DFT results

crystal & space group & system & method & result & expt. \\
\hline
In$_2$AlAs$_3$ (100) surface & I$\bar{4}$m2 & film 4.2 angstroms in thickness & PBEsol & IP 5.20 eV & - \\
double perovskite MgLa$_2$TiO$_6$ & - & - & PBEsol & V/N 12.1 A^3/atom & volume = 12.10 Å³/atom (diffraction) \\
ordered W$_{0.5}$Mo$_{0.5}$ (010) surface & Imma & film 6.7 angstroms in thickness & PBEsol & mean nearest-neighbor separation 2.658 Å; film thickness (nucleus to nucleus) 4.297 Å; minimum interatomic distance 2.655 Å & - \\
MgSe & - & film with its surfaces parallel to the (11$\bar{2}$0) planes, with a thickness of about 8 Å & PW91 & IP 6.41 eV & - \\